DFT results

compound  symmetry  system  theory  remark  result  experiment
Cr2Br7Cl  Cm, #8  -  PBEsol  -  magnetic moment per atom 0.4 μB per atom  -
15R-ZnS  R3m, #160  -  optPBE-vdW  -  calculated band-gap energy 2.0 eV  ZnS (phase not stated): band gap 3.6 eV (300 K)
NiPbBr6  R-3, #148  -  SCAN  -  calculated minimum direct energy gap 0.497 eV  -
Y2TiIr3  P4/mmm, #123  -  PBEsol  -  elastic tensor component C33 287.5 GPa; elastic tensor component C44 60.04 GPa; Poisson's ratio (Hill) 0.330; longitudinal acoustic velocity (polycrystalline average) 4.457 km/s; polycrystalline shear wave velocity 2.244 km/s; Debye characteristic temperature from elastic data 287.6 K  -
2H delafossite CuGaO2  -  -  PBEsol  -  lowest zone-center optical phonon frequency (negative if imaginary) 54.32 cm^-1  -
FeCoNi6  P4/mmm, #123  -  PBEsol  -  VRH shear modulus G 107.7 GPa; Hill Young's modulus E_H 279.0 GPa; elastic tensor component C11 393.3 GPa; elastic tensor component C12 103.2 GPa; elastic tensor component C13 183.7 GPa; elastic tensor component C33 314.4 GPa  -
L21 CeAu2In  -  -  AM05  -  mean density of states in a window of roughly ±0.2 eV centred on E_F 1.586 states/eV per atom; spin polarization ratio near the Fermi energy 50.49 %; maximum local spin moment 0.490 μ_B  -
CsKCa2Sb2  P4mm, #99  -  LDA  -  CBM effective mass 0.22 m_e  -
LaBiIn2O6  Pmn2_1, #31  -0.5% biaxial strain in the (010) plane  PBEsol  -  cell parameter a 8.124 angstrom; unit-cell parameter b 6.034 angstrom; cell parameter along the c axis 5.602 angstrom; mass per unit volume 8.146 g/cm^3; ⟨d_NN⟩ 2.183 angstrom; minimum distance from O to its nearest neighbors 2.133 angstrom  -
Ag2HgSiS4  Pmn2_1, #31  -  MACE-MPA-0 (machine-learned potential)  -  V/N 23 Å3/atom  -
Ca3GeO5  P-43m, #215  on the lattice of Sr3GeO5  HSE06  -  calculated minimum direct energy gap 3.684 eV  -
FeCu7  I4/mmm, #139  -  HSE06  -  V/N 12 Å3/atom  -
Cr7Pb  I4/mmm, #139  -  PBEsol  doubtful  lowest zone-center optical phonon frequency (negative if imaginary) 113.1 cm^-1  -
NaCaLuH6  P-6, #174  +0.8% biaxial strain in the (11-20) plane  HSE06  doubtful  CBM effective mass 1.02 m_e  -
BaSrAl4S8  C222, #21  -  TPSSh  -  calculated minimum direct energy gap 4.821 eV  -
tetragonal WO3  P4/ncc  +1.2% uniaxial strain along [100]  SevenNet-l3i5 (machine-learned potential)  -  V/N 14 Å3/atom  unstrained WO3 (P4/ncc): volume 13.74 Å³/atom (diffraction)
BiS  P-3m1  -  optB88-vdW  doubtful: it includes the strain energy of another functional's geometry  enthalpy of formation -0.4 eV atom⁻¹  -
Li2GeTe3  Imm2, #44  -  PET-OMat-S (machine-learned potential)  -  VRH shear modulus G 7.15 GPa; Hill Young's modulus E_H 19.38 GPa; Poisson's ratio (Hill) 0.354; longitudinal acoustic velocity (polycrystalline average) 2.753 km/s; polycrystalline shear wave velocity 1.308 km/s; Debye characteristic temperature from elastic data 139.4 K  -
GeSi6C3  R3m, #160  -  GFN1-xTB (tight binding)  -  mean density of states in a window of roughly ±0.2 eV centred on E_F 0.206 states/eV per atom  -
Yb2FeH6  Fm-3m, #225  -  HSE06  4f levels left out  calculated band-gap energy 4.0 eV  -
PuPd2Si2  I4/mmm  -  PBEsol  doubtful: the result may have an error that comes from the set-up or the analysis  maximum local spin moment 4.846 μ_B  -
GaBr2I  C2/m  at 6 GPa  r2SCAN+D3(BJ)  doubtful  hole effective mass (harmonic mean over directions) 1.054 m_e  -
TaNb2Si6  P1, #1  -  vdW-DF-cx  doubtful: it includes the strain energy of another functional's geometry  energy relative to the ordered C222 structure 0.046 meV atom⁻¹  -
In6AlP7  R3m, #160  -  r²SCAN  -  enthalpy of formation -0.4 eV atom⁻¹  -